* monoclinic Cd₁₆CTe₁₆ (C2, monoclinic), no spin: r²SCAN+rVV10 formation enthalpy -0.3 eV/atom
* LaGaTe2 (P21/m): DFT-r2SCAN formation enthalpy -1.2 eV/atom
* tetragonal AgCd₂AlO₄ (I4̄2m, tetragonal): r²SCANh formation enthalpy -1.6 eV/atom
* tetragonal AgZn₂BO₄ (I4̄, tetragonal): DFT-r2SCAN formation enthalpy -1.5 eV/atom
* cubic Ba₂Sr₆Ni (Fm3̄m, cubic): DFT-r2SCAN formation enthalpy 0.0 eV/atom
* wurtzite MgTe: DFT-r2SCAN formation enthalpy -1.1 eV/atom; vs experimental value: formation enthalpy -209.3 kJ/mol, or -1.085 eV/atom (wurtzite, 298 K)
* cubic Fe₂CoGa (F4̄3m, cubic): DFT-r2SCAN formation enthalpy -0.1 eV/atom
* WZ InP: r²SCAN+rVV10 formation enthalpy -0.3 eV/atom; vs experimental value: InP (F-43m): formation enthalpy -75 kJ/mol (298 K, thermochemical tables)
* orthorhombic Ba₂LaCu₄O₈ (Cmmm, orthorhombic): DFT-r2SCAN formation enthalpy -1.9 eV/atom
* monoclinic Ba₄Ag₃In (Pm, monoclinic): DFT-r2SCAN formation enthalpy -0.3 eV/atom
* Zr15VO32 (P1): DFT-r2SCAN formation enthalpy -3.7 eV/atom
* tetragonal MgZn₃Se₄ (I4̄2m, tetragonal): r²SCANh formation enthalpy -1.0 eV/atom